DFT results

[DFT (PBEsol)] PbSb₂O₆ (P-31m), biaxially strained by -1% in the (0001) plane: cell volume per atom = 14.6 Å³/atom [measured: unstrained PbSb2O6 (P-31m): volume 14.54 Å³/atom (diffraction)]
[DFT (PBE)] LaAl₂Ge₂ (P-3m1), uniaxial [0001] strain of +2%: cell volume per atom = 23.2 Å³/atom [measured: unstrained LaAl2Ge2 (P-3m1): volume 22.43 Å³/atom (diffraction)]
[optB86b-vdW] Li₂CN₂ (I4/mmm): cell volume per atom = 11.7 Å³/atom [measured: volume 11.78 Å³/atom (diffraction)]
[DFT (PBE)] K₂HgO₂ (I4/mmm): cell volume per atom = 22.5 Å³/atom [measured: volume 21.47 Å³/atom (diffraction)]
[revTPSS] B₂NAs (P-4m2), under 6 GPa pressure: cell volume per atom = 9.3 Å³/atom
[PET-MAD-S 1.6 (machine-learned potential)] ZrOs (Pm-3m): cell volume per atom = 17.5 Å³/atom [measured: volume 17.37 Å³/atom (diffraction)]
[LAK] hexagonal NbB₂, under 4 GPa pressure: cell volume per atom = 9.3 Å³/atom
[PET-MAD-S 1.6 (machine-learned potential)] cubic SrF₂ (Fm-3m): cell volume per atom = 16.2 Å³/atom [measured: volume 16.26 Å³/atom (diffraction)]
[PBE+D3] GeSiC2 (P-6m2): cell volume per atom = 15.6 Å³/atom
[DFT (PBE)] TaVN₂ (Pmm2): cell volume per atom = 9.8 Å³/atom
[DFT (PBE)] InBAs₂ (R3m): cell volume per atom = 21.3 Å³/atom
[PET-MAD-S 1.6 (machine-learned potential)] antifluorite Li₂S: cell volume per atom = 15.3 Å³/atom [measured: volume 15.62 Å³/atom (diffraction)]
[PW91] rhombohedral BaTiO₃: cell volume per atom = 13.4 Å³/atom [measured: volume 12.83 Å³/atom (diffraction)]
[DFT (PBEsol)] ZrWN (P3m1): cell volume per atom = 13.7 Å³/atom
[DFT (PBEsol)] rock-salt NaBr, under 6 GPa pressure: cell volume per atom = 21.7 Å³/atom [measured: NaBr (Fm-3m) at ambient pressure: volume 26.65 Å³/atom (305 K, diffraction)]
[PET-OMat-S (machine-learned potential)] Al₃NP₂ (P3m1): cell volume per atom = 17.2 Å³/atom
[PET-OMat-S (machine-learned potential)] rock-salt ScAs: cell volume per atom = 20.7 Å³/atom [measured: volume 20.39 Å³/atom (diffraction)]
[rev-vdW-DF2] B1 YS: cell volume per atom = 20.8 Å³/atom [measured: volume 20.65 Å³/atom (diffraction)]
[DFT (PBE)] Ti₂O₃ (P-3m1): cell volume per atom = 11.8 Å³/atom [measured: Ti2O3 (R-3c): volume 10.44 Å³/atom (diffraction)]
[DFT-LDA] IrCuAl₂ (P4/mmm): cell volume per atom = 12.8 Å³/atom
[revPBE] KYS₂ (R-3m), under 6 GPa pressure: cell volume per atom = 24.1 Å³/atom [measured: KYS2 (R-3m) at ambient pressure: volume 25.54 Å³/atom (293 K, diffraction)]
[Tersoff (force field)] ordered Ge₀.₂₅Si₀.₇₅ (P3m1), biaxially strained by -0.8% in the (0001) plane: cell volume per atom = 20.4 Å³/atom
[DFT-LDA] In₂GaAsSb₂ (I-4m2): cell volume per atom = 29.7 Å³/atom
[DFT (PBEsol)] TiGe (P6₃/mmc): cell volume per atom = 20.8 Å³/atom
[PET-OMAD-S (machine-learned potential)] HfAu₂Zn (Fm-3m): cell volume per atom = 17.1 Å³/atom
[DFT (PBEsol)] HfRhCoAl (P4mm): cell volume per atom = 14.3 Å³/atom
[PET-OMAD-S (machine-learned potential)] CdSO₄ (I-4): cell volume per atom = 17.8 Å³/atom [measured: CdSO4 (Pmn21): volume 12.12 Å³/atom (diffraction)]
[Vashishta (force field)] InP, uniaxial [111] strain of -2%: cell volume per atom = 25.0 Å³/atom [measured: unstrained InP (F-43m): volume 25.03 Å³/atom (diffraction)]
[PET-OMat-S (machine-learned potential)] CaCu₅ (P6/mmm): cell volume per atom = 15.1 Å³/atom
[PET-OMAD-S (machine-learned potential)] ordered AlAs₀.₅P₀.₅ (P-4m2), superlattice with 2/2 periodicity: cell volume per atom = 21.6 Å³/atom
[DFT (PBEsol)] 3C-SiC (F-43m): cell volume per atom = 10.3 Å³/atom [measured: volume 10.35 Å³/atom (diffraction)]
[DFT (PBE)] rock-salt CaO (Fm-3m): cell volume per atom = 14.2 Å³/atom [measured: volume 13.97 Å³/atom (293 K, diffraction)]